DFT results

When tetragonal MgHfN₂ [I4₁/amd, No. 141] (+3.6% uniaxial strain along [100]) is calculated with r2SCAN meta-GGA (remark: doubtful: two programs disagree under PBEsol), the computed band gap is 1.16 eV.
We ran TASK on rhombohedral ScAs₃Te₆ [R3m, No. 160] and found that its computed band gap is 0.71 eV.
When monoclinic Ag₂AlGaSe₂Te₂ [C2, No. 5] is calculated with B3PW91, the computed band gap is 1.96 eV.
When triclinic K₂In₂SiGe₃O₁₂ [P1, No. 1] is calculated with r2SCAN meta-GGA, the highest zone-centre vibration of the computed cell is 982.2 cm⁻¹ and the energy of mixing from KInGe2O6 and KInSi2O6 in the C2/c structure is 2.613 meV/atom.
Experimentally, unstrained InSe (rhombohedral, R3m) has a density of 5.59 g/cm³. Experimentally, unstrained InSe (γ-3R, R3m) has a = 4, c = 24.946 Å (single crystal). We ran r²SCAN+D3(BJ) on rhombohedral indium monoselenide (-3% biaxial strain in the (0001) plane) and found that its lattice constant a is 3.902 Å, its lattice constant c is 25.85 Å, its density is 5.663 g/cm³, its mean distance to the nearest neighbour is 2.617 Å, its shortest distance from In to its first shell of neighbours is 2.617 Å and its longest distance from In to its first shell of neighbours is 2.780 Å.
When monoclinic GaAlS₃ [Cc, No. 9] is calculated with r²SCAN+D3(BJ)-ATM, the mean electron mass is 0.37 electron masses.
When Ba2Y2O5 [C2/m] (-4.5% uniaxial strain along [100]) is calculated with ωB97X, the computed band gap is 9.07 eV.
When tetragonal ZrAgGa₂ [P4/mmm, No. 123] is calculated with HSE06 hybrid DFT, the lowest optical phonon at the zone centre (negative if imaginary) is 93.48 cm⁻¹.
When ScAgSe2 [P-3m1] is calculated with r2SCAN meta-GGA, the volume is 21.8 Å³ per atom.
When hexagonal Zr₃NiAuCuAl₃ [P6̄, No. 174] is calculated with DFT (PBEsol) (remark: doubtful), the resistivity from phonons at 300 K (in the basal plane) is 184.7 μΩ cm, the resistivity from phonons at 300 K (along c) is 48.54 μΩ cm, the electron-phonon coupling constant λ is 0.343 and the electrons' mean free path at 300 K is 3.601 nm.
When Li4NCl [R-3m] (+1% biaxial strain in the (0001) plane, other dimensions held) is calculated with DFT (PBEsol), the mean electron mass is 0.43 electron masses.
We ran MACE-MPA-0 (machine-learned potential) on cubic ScPdCuZn [F4̄3m, No. 216] and found that its shear modulus (Hill average) is 20.79 GPa, its Young's modulus (Hill average) is 58.15 GPa, its elastic constant C11 is 103.0 GPa, its elastic constant C12 is 91.39 GPa, its elastic constant C44 is 45.23 GPa and its Poisson's ratio (Hill average) is 0.398.
We ran PET-OMAD-S (machine-learned potential) on trigonal AgCuAl₄ [P3m1, No. 156] and found that its bulk modulus is 90 GPa.
We ran HSE06 hybrid DFT on Na2TlBiI6 [R3] and found that its computed band gap is 2.83 eV.
When Ba4BiAsO8 [Cmmm] is calculated with DFT (PBEsol), the hole mass (harmonic mean over directions) is 1.160 m_e.
Measurements on LaMg2 (Fd-3m) find a band gap of 0 eV (C15, a metal, no gap). When cubic Laves phase LaMg₂ is calculated with HSE06 hybrid DFT, the computed band gap is 0.00 eV.
We ran TASK on tetragonal MgB₂GeN₄ [I4̄2m, No. 121] and found that its computed smallest direct gap is 4.383 eV.
We ran SevenNet-l3i5+D3(BJ) (machine-learned potential) on triclinic Sb₃AsO₄F₄ [P1, No. 1] (remark: doubtful: it relaxed to a cell whose proportions differ from the given one's by over 8%) and found that its energy of formation is -1.77 eV per atom.
When CdZn3Se3Te [Cm] is calculated with Stillinger-Weber (force field), the shear modulus (Hill average) is 30.31 GPa, the Young's modulus (Hill average) is 79.03 GPa, the Poisson's ratio (Hill average) is 0.303, the longitudinal speed of sound in a polycrystal is 4.415 km/s, the transverse speed of sound in a polycrystal is 2.345 km/s and the elastic Debye temperature is 265.6 K.
When monoclinic Lu₄O₄H₃F [Pm, No. 6] is calculated with SevenNet-l3i5 (machine-learned potential), the bulk modulus is 127 GPa.
When Ag8SF6 [R-3] is calculated with DFT-LDA, the computed band gap is 0.00 eV.
Experiment gives unstrained TeO3 (R-3c) a = 4.9, c = 13.02 Å (powder X-ray diffraction) and a density of 5.07 g/cm³. When rhombohedral tellurium trioxide [R3̄c, No. 167] (-1% biaxial strain in the (0001) plane) is calculated with r2SCAN meta-GGA, the lattice constant a is 4.886 Å, the lattice constant c is 13.14 Å, the density is 6.438 g/cm³, the mean distance to the nearest neighbour is 1.912 Å, the shortest distance from Te to its first shell of neighbours is 1.912 Å and the longest distance from Te to its first shell of neighbours is 1.912 Å.
When cubic LaYAgZn [F4̄3m, No. 216] is calculated with HSE06 hybrid DFT, the lowest optical phonon at the zone centre (negative if imaginary) is 73.15 cm⁻¹.
We ran HSE06 hybrid DFT on orthorhombic tantalum arsenide [Immm, No. 71] (on the lattice of TaSi) and found that its computed band gap is 0.00 eV.